At the PBEsol+DMFT level, a neutral vacancy on the Zn sublattice in Sr2MnZnO2S2 (Cm) (cell size N_atoms = 32) shows a largest long-lived d-shell local moment in the paramagnetic state of 4.688 μ_B and a highest instantaneous on-site magnetic moment of the d electrons of 4.724 μ_B. According to HSE06 hybrid DFT, neutral Cd on the Sn site in PbCdSn2Se4 (Pmmm) (cell size N_atoms = 32) has a theoretical HOMO-LUMO energy gap ΔE_HL of 0.000 eV. At the MS-B86bl level, neutral Y on the Ca site (site 1 of 2) in SrCa2YSe4 (P2/m) (32 atoms per supercell, pure elements as reference) (remark: doubtful: it includes the strain energy of another functional's geometry) shows a formation energy of 0.65 eV. At the SG4 level, Au4Ag5In (C2/m) (remark: doubtful) shows a DOS within ~0.2 eV of E_F of 0.255 states/eV per atom. At the r2SCAN meta-GGA level, P substituting for Se in TlAuSe (C2/m) (1 in 12) shows a lattice parameter a of 10.67 Å, a b-axis length of 6.804 Å, a unit cell dimension c of 5.486 Å, a mean dopant–neighbour distance over the 2 closest atoms of 2.308 Å and a change in cell volume per atom of -0.621 %. At the DFT (PBEsol) level, IrRhIn2 (Fm-3m) shows a cell volume per atom of 16.4 A^3/atom. According to rMS-RPBEl, a neutral V-on-Sr antisite in SrAgVO4 (P21/m) (28-atom cell, from the pure elements) (remark: doubtful: it includes the strain energy of another functional's geometry) has a formation energy of 3.10 eV. According to r²SCAN+D3(BJ), a sheet of Bi2Te3 (R3m) (2 layers) has a theoretical E_gap of 0.85 eV. In the lab, Bi2Te3 (R-3m) shows a band gap of 0.1 eV (film, 2 layers, Scanning tunnelling spectroscopy). At the HSE06 hybrid DFT level, MgYScAl (F-43m) shows a DOS within ~0.4 eV of E_F of 0.479 states/eV per atom. According to mTASK, the (10-10) surface of HfRh3Ge2 (P63/mmc) (7.3 Å film) has a theoretical E_gap of 0.00 eV. According to r2SCAN meta-GGA, a neutral vacancy on the C sublattice in TiNb5C3 (R3) (cell size N_atoms = 36) has a DOS within ~0.4 eV of E_F of 0.547 states/eV per atom. According to HISS, the (010) surface of V3C (Pnma) (6.5 Å film) has a work function of 4.02 eV.